{"formula": "Li2AgNbSi4O12", "sg": "P21", "xc": "r²SCAN", "cell volume per atom [Å^3/atom]": 11}
{"formula": "BeWH₄CO₄", "sg": "P6₃mc, No. 186", "xc": "r2SCAN+rVV10", "theoretical energy gap [eV]": 5.2}
{"formula": "Ba₄PbAcIn₂O₁₀", "sg": "P4/mmm, No. 123", "xc": "PBEsol", "B_0 [GPa]": 97}
{"formula": "Ca₂HgPb₂SnAs₂Se₂", "sg": "R3̄m, No. 166", "xc": "r2SCAN+rVV10", "magnetic moment per atom [μB/atom]": 0.0}
{"formula": "Gd₃AlO", "sg": "Pm3̄m, No. 221", "case": "(110) surface plane", "xc": "r²SCAN", "vacuum work function [eV]": 2.7}
{"formula": "Sr₉Ta₅TeO₂₄", "sg": "P1, No. 1", "xc": "HSE06", "cell volume per atom [Å^3/atom]": 16}
{"formula": "Na₂Mg₃Fe₅O₁₀", "sg": "P1̄, No. 2", "case": "(001) surface plane", "xc": "r2SCAN+U+rVV10", "ionisation energy [eV]": 3.3}
{"formula": "NaAlO2", "sg": "P41212", "xc": "r²SCAN", "magnetic moment per atom [μB/atom]": 0.0}
{"formula": "Co₂Rh", "sg": "C2/m, No. 12", "case": "(101) surface plane", "xc": "r²SCAN", "γ_surf [J m-2]": 2.3}
{"formula": "Mg₃Si₂O₅(OH)₄", "sg": "P31m, No. 157", "xc": "r²SCAN", "cell volume per atom [Å^3/atom]": 10, "measured": "volume 9.95 Å³/atom (diffraction)"}
{"formula": "RbCeSnSe4", "sg": "P4/nbm", "xc": "r²SCAN", "remark": "the magnetic order is undecided", "magnetic moment per atom [μB/atom]": 0.1}
{"formula": "CuZn₄S₄Cl", "sg": "P2₁3, No. 198", "xc": "r2SCAN+rVV10", "B_0 [GPa]": 69}